Simulation summary

Crystal & Space group & Method & V/N [Å³/atom] & measured \\
\hline
GeBi$_{2}$Te$_{4}$ & R-3m & DFT-LDA & 31 & volume 29.61 Å³/atom (diffraction) \\
L12 Ni3Fe & Pm-3m & EAM (force field) & 10 & volume 11.14 Å³/atom (diffraction) \\